Computed values

formula, symmetry, system, method, average volume per atom [Å3/atom], experimental value
ScGaN2, "P3m1, no. 156", +3% biaxial strain in the (0001) plane, PBEsol, 13, -
Li2Zn2AsP, "P-4m2, no. 115", 2 + 2 superlattice, PBEsol, 16, -
rock-salt HfN, Fm-3m, at 3 GPa, LDA, 11, HfN (Fm-3m) at ambient pressure: volume = 11.53 Å³/atom (diffraction)
orthorhombic silicon disulfide, -, -1.2% biaxial strain in the (100) plane, PBE+D3(BJ), 23, unstrained SiS2 (Ibam): volume = 24.65 Å³/atom (diffraction)
Mo3Al, "Immm, no. 71", -, r2SCAN, 15, -
zinc-blende AlAs, F-43m, +1.5% biaxial strain in the (110) plane, PBEsol, 23, unstrained AlAs (F-43m): volume = 22.67 Å³/atom (diffraction)
MgCaO2, "R-3m, no. 166", -, PBEsol, 11, -
AuI, F-43m, -, PBE, 35, AuI (P42/ncm): volume = 32.48 Å³/atom (diffraction)
C15 Laves phase BaPd2, Fd-3m, -, PBEsol, 21, -
cubic aluminum phosphide, -, +3% biaxial strain in the (001) plane, GFN1-xTB (tight binding), 22, -
AlB2-type zirconium diboride, -, +0.5% biaxial strain in the (10-10) plane, optB86b-vdW, 10, unstrained ZrB2 (P6/mmm): volume = 10.18 Å³/atom (diffraction)
LaZn, "Pm-3m, no. 221", -1% biaxial strain in the (110) plane, revPBE, 27, unstrained LaZn (Pm-3m): volume = 26.37 Å³/atom (diffraction)